| Crystal | Symmetry | Case | Functional | Remark | Volume [Å³ per atom] | experiment |
|---|---|---|---|---|---|---|
| Ga2InP2As | P3m1, trigonal | at p = 4 GPa | GFN1-xTB (tight binding) | - | 23 | - |
| cubic WO3 | - | ε_[001] = -4.5%, uniaxial | r²SCAN | - | 13 | unstrained WO3 (P21/c): volume 13.24 Å³/atom (diffraction) |
| PtAg3 | Pm-3m, cubic | +2.25% isotropic strain within the (001) plane | PW91 | - | 17 | - |
| tetragonal perovskite TiPbO3 | - | - | PBE | - | 14 | volume 12.66 Å³/atom (90 K, diffraction) |
| CuNi | P-6m2, hexagonal | - | LDA | doubtful | 10 | - |
| MgAu2Al | P63/mmc | -2% uniaxial strain along [0001] | MACE-MPA-0 (machine-learned potential) | - | 18 | - |
| ReMoW2S8 | Pmm2, orthorhombic | - | GFN1-xTB (tight binding) | doubtful: it relaxed to a cell whose proportions differ from the given one's by over 8% | 17 | - |
| Hf4Si3Ge | Cmmm, orthorhombic | - | PBE | - | 18 | - |
| geikielite (TiMgO3) | - | at p = 2.5 GPa | r²SCAN | - | 10 | TiMgO3 (R-3) at ambient pressure: volume 10.26 Å³/atom (diffraction) |
| CoRh | P4/mmm, tetragonal | - | PBEsol | - | 12 | - |
| InGa2P3 | P3m1 | at 8 GPa | GFN1-xTB (tight binding) | - | 21 | - |
| rock-salt NaCl | Fm-3m | - | PBEsol | - | 22 | volume 22.43 Å³/atom (298 K, diffraction) |
| Sn3GeSi2N8 | Pm, monoclinic | +2.4% isotropic strain within the (001) plane | MACE-MPA-0 (machine-learned potential) | - | 14 | - |
| Pd2ZnBi | Fm-3m | - | PET-OMAD-S (machine-learned potential) | - | 17 | - |
| ZnMg2O3 | C2/m, monoclinic | -2% isotropic strain within the (001) plane | PET-MAD-S 1.6+D3(BJ) (machine-learned potential) | - | 9 | - |
| Ge2SiC | Pmm2, orthorhombic | at p = 3 GPa | PET-MAD-S 1.6 (machine-learned potential) | - | 16 | - |
| Sn2N2S | P63/mmc | - | PBEsol | doubtful | 15 | - |
| TiCa2SbO6 | P4/mmm, tetragonal | - | SevenNet-0 (machine-learned potential) | - | 13 | - |
| Al2CS | P3m1, trigonal | -1.6% isotropic strain within the (11-20) plane | PBEsol | - | 15 | - |
| Cu2NI | I-4m2, tetragonal | - | LDA | - | 19 | - |
| TiZrSr2O6 | I4/m, tetragonal | +3% isotropic strain within the (110) plane | PBEsol | - | 13 | - |
| SnNiAg2 | Fm-3m, cubic | - | PET-OMat-S (machine-learned potential) | - | 17 | - |
| CoBC | P-6m2, hexagonal | - | PBEsol | - | 8 | - |
| zinc blende SiC | - | +3% isotropic strain within the (001) plane | GFN1-xTB (tight binding) | - | 12 | unstrained SiC (F-43m): volume 10.35 Å³/atom (diffraction) |
| AgRbF3 | Pm-3m, cubic | ε_[111] = +0.5%, uniaxial | r²SCAN | - | 16 | unstrained AgRbF3 (I4/mcm): volume 16.94 Å³/atom (diffraction) |
| MgSrH4 | P4/mmm, tetragonal | - | PBE | - | 13 | - |
| NbTi2N3 | P-3m1, trigonal | +1.2% isotropic strain within the (0001) plane | SevenNet-0 (machine-learned potential) | - | 10 | - |
| TiSi2O6 | C222 | P2 order with 33% unlike pairs | rigid-ion Morse (force field) | - | 15 | - |
| MoWS2Se2 | P-3m1, trigonal | ε_[1-100] = +1%, uniaxial | r2SCAN+D3(BJ) | - | 19 | - |
| AlInYN3 | P21, monoclinic | - | PBE | - | 15 | - |
| SnTiSr2O6 | Fm-3m, cubic | at p = 4.5 GPa | vdW-DF-C09 | - | 12 | - |
| Pt3Fe5 | Cmmm, orthorhombic | - | SevenNet-0 (machine-learned potential) | doubtful: it relaxed to a cell whose proportions differ from the given one's by over 8% | 13 | - |